{"compound": "Hf3SnS5Se3", "space_group": "P3m1", "method": "evGW0@r2SCAN", "computed minimum direct band gap [eV]": 1.937}
{"compound": "Cd5ZnSe3Te3", "space_group": "P3m1", "method": "HSE06", "computed minimum direct band gap [eV]": 1.130}
{"compound": "HfTiS4", "space_group": "C2/m", "method": "BEEF-vdW", "computed minimum direct band gap [eV]": 0.484}
{"compound": "tetragonal SiS2", "space_group": "I-42d", "system": "shear strain of +2.4% between the [110] and [001] directions", "method": "HSE06", "computed minimum direct band gap [eV]": 4.399, "strain energy per atom [meV/atom]": 1.318, "shear stress [GPa]": 0.778}
{"compound": "trigonal InGaP2", "space_group": "P3m1", "system": "-3% equibiaxial strain in (0001)", "method": "HSE06@PBE", "computed minimum direct band gap [eV]": 1.538, "measured": "unstrained InGaP2 (alloy, F-43m): band gap = 1.9 eV (295 K)"}
{"compound": "orthorhombic SeO2", "space_group": "Pmc21", "system": "(100)-plane biaxial strain: +1.5%, cell clamped out of plane", "method": "PBE0", "computed minimum direct band gap [eV]": 6.251, "optical transition energy (median) [eV]": 9.454}
{"compound": "CsMg4Bi3", "space_group": "P4/mmm", "method": "M06-SX", "computed minimum direct band gap [eV]": 1.179}
{"compound": "monoclinic Mg2SnZnSe4", "space_group": "C2/m", "method": "GW (G0W0@r2SCAN)", "computed minimum direct band gap [eV]": 2.034}
{"compound": "SrB2S4", "space_group": "R-3", "system": "+1% biaxial strain in the (0001) plane", "method": "rSCAN", "computed minimum direct band gap [eV]": 3.353}
{"compound": "rhombohedral BaCaBiBr", "space_group": "R-3m", "system": "-1.5% uniaxial strain parallel to [1-100]", "method": "r2SCAN", "computed minimum direct band gap [eV]": 2.260}
{"compound": "chalcopyrite AgAlS2", "system": "-2% equibiaxial strain in (100)", "method": "HSE06", "computed minimum direct band gap [eV]": 3.232, "strain energy per atom [meV/atom]": 3.475, "average in-plane normal stress (+ tensile, − compressive) [GPa]": -1.458, "measured": "unstrained AgAlS2 (chalcopyrite, I-42d): band gap = 3.13 eV"}
{"compound": "monoclinic Sr2AlNbO6", "space_group": "C2/m", "system": "at the lattice parameters of Sr2TiNbO6", "method": "HSE06", "computed minimum direct band gap [eV]": 4.463}
{"compound": "triclinic CH3F2NOS", "space_group": "P-1", "system": "P = 0.5 GPa", "method": "DD-r2SCANH", "computed minimum direct band gap [eV]": 9.706}
{"compound": "rhombohedral Cs4CdSc2Cl12", "space_group": "R-3m", "method": "r2SCAN", "computed minimum direct band gap [eV]": 4.191}
{"compound": "cubic SrTiO3", "space_group": "Pm-3m", "system": "-1.2% biaxial strain in the (111) plane", "method": "LDA (VWN)", "computed minimum direct band gap [eV]": 2.090, "measured": "unstrained SrTiO3 (cubic perovskite, Pm-3m): smallest direct gap = 3.75 eV"}
{"compound": "tetragonal In7P5As2", "space_group": "I-4m2", "system": "+1.5% equibiaxial strain in (100)", "method": "HSE06", "computed minimum direct band gap [eV]": 0.842}
{"compound": "orthorhombic V2MoO8", "space_group": "Cmm2", "system": "(010)-plane biaxial strain: +2%, cell clamped out of plane", "method": "GW (G0W0@r2SCAN)", "computed minimum direct band gap [eV]": 2.531}
{"compound": "orthorhombic InAl3P3Sb", "space_group": "Pmm2", "method": "GW (G0W0@PBE)", "computed minimum direct band gap [eV]": 1.560}
{"compound": "Zn4SnSiO8", "space_group": "P3m1", "method": "LDA+U", "computed minimum direct band gap [eV]": 1.462}
{"compound": "monoclinic WMoSSe3", "space_group": "P21/m", "system": "P = 1 GPa", "method": "GFN1-xTB (tight binding)", "remark": "doubtful: it relaxed to a cell whose proportions differ from the given one's by over 8%", "computed minimum direct band gap [eV]": 1.422}
{"compound": "monoclinic C4Br2F6Te", "space_group": "C2/c", "system": "at the lattice parameters of C4Cl2F6Te", "method": "HSE06+D3(BJ)", "computed minimum direct band gap [eV]": 3.585, "hole effective mass m_h* harmonically averaged over directions [m0]": 1.774}
{"compound": "HfS2I2", "space_group": "P-1", "method": "revM06", "computed minimum direct band gap [eV]": 4.012}
{"compound": "trigonal WMo2Se4Te2", "space_group": "P3m1", "method": "HSEsol", "computed minimum direct band gap [eV]": 1.055}
{"compound": "orthorhombic SiGe2", "space_group": "C2221", "method": "HSE06", "computed minimum direct band gap [eV]": 1.310}
{"compound": "anatase (TiO2)", "system": "-1% uniaxial strain parallel to [100]", "method": "revM06", "computed minimum direct band gap [eV]": 6.162, "optical transition energy (median) [eV]": 9.985, "measured": "unstrained TiO2 (anatase, I41/amd): smallest direct gap = 3.98 eV (experiment quoted from earlier work)"}
{"compound": "cubic Na3SbSe4", "system": "P = 4.5 GPa", "method": "GW (G0W0@PBE)", "computed minimum direct band gap [eV]": 1.745}
{"compound": "cubic CaTiIrAl", "space_group": "F-43m", "method": "HSE06", "computed minimum direct band gap [eV]": 1.821, "Hill-averaged shear modulus G_H [GPa]": 52.45, "modulus of elasticity (Hill average) [GPa]": 139.3, "C11 [GPa]": 209.8, "C12 [GPa]": 98.19, "C44 [GPa]": 50.32}
{"compound": "orthorhombic SiCl2F3I", "space_group": "Cmce", "system": "P = 1 GPa", "method": "DSH", "computed minimum direct band gap [eV]": 5.489}
{"compound": "Cu2AuInTiSe4", "space_group": "P-42m", "method": "vdW-DF-cx", "computed minimum direct band gap [eV]": 1.444}
{"compound": "monoclinic InAl2BN4", "space_group": "P2/m", "method": "MS0", "computed minimum direct band gap [eV]": 1.862}
{"compound": "C2N2Te3", "space_group": "Pnma", "system": "at 1 GPa", "method": "evGW0@PBEsol", "computed minimum direct band gap [eV]": 2.838}
{"compound": "LaGaO3", "space_group": "Imma", "method": "TM", "computed minimum direct band gap [eV]": 3.822, "measured": "LaGaO3 (Pnma): band gap = 4.4 eV"}